According to PBEsol, wurtzite BeO [P63mc] (at 6 GPa) has a theoretical band gap of 7.7 eV. As measured, BeO (wurtzite, P63mc) at ambient pressure has a band gap of 10.6 eV.

According to optB86b-vdW, SnHf<sub>2</sub>S<sub>2</sub>Se<sub>4</sub> [P3m1, trigonal] ((0001)-plane biaxial strain: +3%) has a theoretical smallest direct gap of 1.214 eV.

According to r²SCAN, K2CaH3F [Immm] (-1% biaxial strain in the (001) plane) has a volume of 19 Å³ per atom.

At the r²SCAN level, CmNi<sub>2</sub> [Fd-3m, cubic] shows a lowest optical phonon at the zone centre (negative if imaginary) of 101.8 cm⁻¹.